Simulation summary

DFT-r2SCAN predicts that AlCs3Ge2O7 (C2/c, #15) has a dω_max/dP of 4.9 cm-1/GPa, a Grueneisen coefficient of the highest-lying vibrational mode of 0.18, a lowest Grüneisen parameter among modes from 50 cm-1 upward of -0.11 and a bulk modulus B of 33 GPa. DFT-r2SCAN predicts that YPdIn (P-62m) has a dω_max/dP of 3.3 cm-1/GPa, a Grueneisen coefficient of the highest-lying vibrational mode of 1.84, a lowest Grüneisen parameter among modes from 50 cm-1 upward of 1.2 and a bulk modulus B of 95 GPa. r²SCAN+U gives CrRb3F7 (P4/mbm, #127) a dω_max/dP of 6.8 cm-1/GPa, a Grueneisen coefficient of the highest-lying vibrational mode of 0.31, a lowest Grüneisen parameter among modes from 50 cm-1 upward of 0.22 and a bulk modulus B of 29 GPa. Experiment gives Co3V2O8 (Cmce) a bulk modulus of 127 GPa (powder, high-pressure XRD to 9.3 GPa). r²SCAN+U gives Co3V2O8 (Cmc21) a dω_max/dP of 3.1 cm-1/GPa, a Grueneisen coefficient of the highest-lying vibrational mode of 0.46, a lowest Grüneisen parameter among modes from 50 cm-1 upward of 0.0 and a bulk modulus B of 131 GPa. DFT-r2SCAN predicts that CoNiSi4 (R-3m) has a dω_max/dP of 3.1 cm-1/GPa, a Grueneisen coefficient of the highest-lying vibrational mode of 1.47, a lowest Grüneisen parameter among modes from 50 cm-1 upward of 1.47 and a bulk modulus B of 189 GPa. DFT-r2SCAN gives Ir2MgO6 (P4_2/mnm, #136) a dω_max/dP of 5.2 cm-1/GPa, a Grueneisen coefficient of the highest-lying vibrational mode of 1.56, a lowest Grüneisen parameter among modes from 50 cm-1 upward of -3.6 and a bulk modulus B of 224 GPa. r²SCAN+rVV10 gives Pt2Se3 (R-3m, #166) a dω_max/dP of 0.7 cm-1/GPa, a Grueneisen coefficient of the highest-lying vibrational mode of 0.13, a lowest Grüneisen parameter among modes from 50 cm-1 upward of -0.09 and a bulk modulus B of 43 GPa. r²SCAN+U predicts that Ni2P2O7 (C2/m, #12) has a dω_max/dP of 7.0 cm-1/GPa, a Grueneisen coefficient of the highest-lying vibrational mode of 0.88, a lowest Grüneisen parameter among modes from 50 cm-1 upward of -1.2 and a bulk modulus B of 148 GPa. r²SCAN+rVV10 predicts that AgTaO7Se2 (Cmcm, #63) has a dω_max/dP of 3.8 cm-1/GPa, a Grueneisen coefficient of the highest-lying vibrational mode of 0.19, a lowest Grüneisen parameter among modes from 50 cm-1 upward of -0.2 and a bulk modulus B of 47 GPa. r²SCAN+rVV10 gives BiSbF8 (P2_1/m, #11) a dω_max/dP of 3.8 cm-1/GPa, a Grueneisen coefficient of the highest-lying vibrational mode of 0.20, a lowest Grüneisen parameter among modes from 50 cm-1 upward of -0.5 and a bulk modulus B of 36 GPa. r²SCAN+rVV10 gives CuZn2AlTe4 (I-42m) a dω_max/dP of 7.2 cm-1/GPa, a Grueneisen coefficient of the highest-lying vibrational mode of 1.29, a lowest Grüneisen parameter among modes from 50 cm-1 upward of -1.4 and a bulk modulus B of 55 GPa. DFT-r2SCAN predicts that Mn2BaAs2 (I4/mmm, #139) has a dω_max/dP of 4.7 cm-1/GPa, a Grueneisen coefficient of the highest-lying vibrational mode of 0.98, a lowest Grüneisen parameter among modes from 50 cm-1 upward of 0.6 and a bulk modulus B of 50 GPa. DFT-r2SCAN predicts that Hf3GeN2 (P63/mmc) has a dω_max/dP of 3.8 cm-1/GPa, a Grueneisen coefficient of the highest-lying vibrational mode of 1.49, a lowest Grüneisen parameter among modes from 50 cm-1 upward of 1.49 and a bulk modulus B of 206 GPa. DFT-r2SCAN gives kesterite-type ZnAg2GeSe4 a dω_max/dP of 5.8 cm-1/GPa, a Grueneisen coefficient of the highest-lying vibrational mode of 1.25, a lowest Grüneisen parameter among modes from 50 cm-1 upward of -0.1 and a bulk modulus B of 56 GPa. DFT-r2SCAN predicts that K3ErV2O8 (P-3m1) has a dω_max/dP of 5.5 cm-1/GPa, a Grueneisen coefficient of the highest-lying vibrational mode of 0.29, a lowest Grüneisen parameter among modes from 50 cm-1 upward of -0.7 and a bulk modulus B of 50 GPa. DFT-r2SCAN gives BaLaCuS3 (Pnma) a dω_max/dP of 4.7 cm-1/GPa, a Grueneisen coefficient of the highest-lying vibrational mode of 1.06, a lowest Grüneisen parameter among modes from 50 cm-1 upward of 1.06 and a bulk modulus B of 65 GPa. DFT-r2SCAN gives LuTa3O9 (P21/m) a dω_max/dP of 2.0 cm-1/GPa, a Grueneisen coefficient of the highest-lying vibrational mode of 0.32, a lowest Grüneisen parameter among modes from 50 cm-1 upward of 0.2 and a bulk modulus B of 154 GPa. r²SCAN+rVV10 gives Te2SO7 (Pmn2_1, #31) a dω_max/dP of -3.9 cm-1/GPa, a Grueneisen coefficient of the highest-lying vibrational mode of -0.12, a lowest Grüneisen parameter among modes from 50 cm-1 upward of -1.1 and a bulk modulus B of 37 GPa. r²SCAN+rVV10 gives La3Pt3Bi4 (I-43d) a dω_max/dP of 2.9 cm-1/GPa, a Grueneisen coefficient of the highest-lying vibrational mode of 1.90, a lowest Grüneisen parameter among modes from 50 cm-1 upward of 1.4 and a bulk modulus B of 85 GPa. DFT-r2SCAN gives Sr2HfO4 (P42/ncm) a dω_max/dP of 8.9 cm-1/GPa, a Grueneisen coefficient of the highest-lying vibrational mode of 1.41, a lowest Grüneisen parameter among modes from 50 cm-1 upward of -0.2 and a bulk modulus B of 130 GPa. DFT-r2SCAN predicts that Ru2Bi2O7 (Fd-3m, #227) has a dω_max/dP of 6.0 cm-1/GPa, a Grueneisen coefficient of the highest-lying vibrational mode of 1.72, a lowest Grüneisen parameter among modes from 50 cm-1 upward of -0.12 and a bulk modulus B of 189 GPa. DFT-r2SCAN predicts that NiLa (Cmcm, #63) has a dω_max/dP of 2.5 cm-1/GPa, a Grueneisen coefficient of the highest-lying vibrational mode of 1.10, a lowest Grüneisen parameter among modes from 50 cm-1 upward of 0.6 and a bulk modulus B of 52 GPa. DFT-r2SCAN gives BiLuO4 (C2/c, #15) a dω_max/dP of 5.3 cm-1/GPa, a Grueneisen coefficient of the highest-lying vibrational mode of 1.20, a lowest Grüneisen parameter among modes from 50 cm-1 upward of -2.0 and a bulk modulus B of 146 GPa. r²SCAN+U predicts that Sr3NiIrO6 (R-3c) has a dω_max/dP of 4.6 cm-1/GPa, a Grueneisen coefficient of the highest-lying vibrational mode of 0.86, a lowest Grüneisen parameter among modes from 50 cm-1 upward of 0.64 and a bulk modulus B of 120 GPa.